[hybrid DFT (HSE06)] calcium pyrotantalate (Ca₂Ta₂O₇) (space group #12): calculated band gap = 6.28 eV
[r2SCAN+U] calcium indate (CaIn₂O₄) (space group #227): calculated band gap = 2.64 eV [lab value: CaIn2O4 (orthorhombic, Pnma): band gap 3.88 eV (powder, diffuse reflectance)]
[DD-r2SCANH with spin-orbit coupling] Cu2ZnSiSeS3 (space group Cm): calculated band gap = 2.43 eV
[DFT (r2SCAN)] ytterbium magnesium germanide (YbMgGe) (space group #62): calculated band gap = 0.00 eV
[PBE0] zirconium tin oxide (ZrSnO₄) (space group #65): calculated band gap = 4.71 eV
[DFT (r2SCAN)] monoclinic rubidium molybdate: calculated band gap = 4.89 eV
[rev-vdW-DF2] Ba₂(CN₂)Br₂ (space group #12): calculated band gap = 3.75 eV
[r2SCAN+rVV10] LaTb2Se4 (space group I-42d) (remark: 4f levels left out): calculated band gap = 0.00 eV
[DFT (r2SCAN)] sulvanite-type copper tantalum sulfide (space group #215): calculated band gap = 2.09 eV [lab value: band gap 2.83 eV (powder, optical spectroscopy)]
[DFT (r2SCAN)] indium aluminum arsenide (In₇AlAs₈) (space group #216): calculated band gap = 0.36 eV
[hybrid DFT (HSE06)] GeTe2 (space group I-42d): calculated band gap = 0.79 eV [lab value: GeTe2 (phase not stated): optical gap 0.81 eV (film, annealed at 120 °C, partly crystallised, Tauc plot)]
[DFT (r2SCAN)] TlBS3 (space group P21/c): calculated band gap = 1.95 eV
[HSEsol] CdV2O6 (space group Pbcn): calculated band gap = 3.82 eV
[hybrid DFT (HSE06)] Ruddlesden-Popper Sr₄Fe₃O₁₀: calculated band gap = 0.00 eV
[hybrid DFT (HSE06)] rhombohedral barium titanate (space group #160): calculated band gap = 3.96 eV [lab value: BaTiO3 (tetragonal, P4mm): band gap 3.3 eV]
[DFT (r2SCAN)] HfSi (space group Cmcm): calculated band gap = 0.00 eV
[r2SCAN+rVV10] RbBS₂ (space group #167): calculated band gap = 3.10 eV
[DFT (r2SCAN)] cubic Laves phase YCo₂ (space group #227): calculated band gap = 0.00 eV [lab value: band gap 0 eV (a metal, no gap)]
[hybrid DFT (HSE06)] copper mercury indium sulfide (Cu₂HgIn₂S₅) (space group #5): calculated band gap = 0.88 eV
[DFT (r2SCAN)] lanthanum zinc arsenide (LaZn₃As₃) (space group #62): calculated band gap = 0.36 eV
[DD-r2SCANH with spin-orbit coupling] sodium antimony disulfide (NaSbS₂) (space group #12): calculated band gap = 0.67 eV [lab value: NaSbS2 (C2/c): optical gap 1.73 eV (at room temperature, by diffuse reflectance, on a powder)]
[DFT (r2SCAN)] yttrium scandium oxide (Y₂Sc₂O) (space group #123): calculated band gap = 0.00 eV
[hybrid DFT (HSE06)] BaTiOF₄ (space group #57): calculated band gap = 5.25 eV
[hybrid DFT (HSE06)] Cu2CdSnSeS3 (space group Cm): calculated band gap = 0.99 eV
[DD-RSH-CAM with spin-orbit coupling] SiSe (space group Cmc21): calculated band gap = 1.14 eV
[r2SCAN+rVV10] Ge₃MoO₆ (space group #15): calculated band gap = 2.09 eV
[HSEsol] barium bismuth oxide (BaBi₂O₄) (space group #12): calculated band gap = 3.79 eV
[HSE06+D3] AgInGeSe₄ (space group #82): calculated band gap = 1.93 eV [lab value: AgInGeSe4 (tetragonal): band gap 1.58 eV]
[DFT (r2SCAN)] chromium(II,III) fluoride (Cr₂F₅) (space group #15): calculated band gap = 0.76 eV
[hybrid DFT (HSE06)] zinc tin sulfide (Zn₂SnS₄) (space group #82): calculated band gap = 2.63 eV
[r2SCAN+rVV10] Bi₄Se₃S₃ (space group #26): calculated band gap = 1.37 eV
[an optimally tuned hybrid with spin-orbit coupling] copper mercury aluminum sulfide (CuHg₂AlS₄) (space group #82): calculated band gap = 1.57 eV